At the DFT-r2SCAN level, Ta2NiRu (Fm-3m) shows a net spin moment of 0.00 Bohr magnetons per atom.
According to r²SCAN+rVV10, KBa2Ta3O10 (Amm2) has an atomic volume of 15.0 Å3/atom.
At the r²SCAN+rVV10 level, Ag2In2GeS6 (Cc) (gap: G0W0, wavelength: 589, thickness: 500) shows a computed E_P at the smallest direct gap of 0.10 eV.
At the r²SCAN+rVV10 level, Te2S7 (C2) shows a first-step gravimetric O2 capacity of 23.4 %.
At the DFT-r2SCAN level, EuAgSb (P63/mmc) shows an atomic volume of 27.1 Å3/atom. When it is measured, the volume is 27.03 Å³/atom (diffraction).
At the r²SCANh level, LiScS2 (Pmmn) shows a computed electronic band gap of 2.51 eV.
At the DFT-PBE level, Ta8PdSe (P4/nmm) shows a formation energy of -0.22 eV/atom.
According to G0W0 from HSE06, La2MnH7 (R-3m) (start: HSE06) has a minimum direct G0W0 band gap (HSE06 starting point) of 2.16 eV and an E_g^dir − E_g (HSE06+G0W0) of 0.19 eV.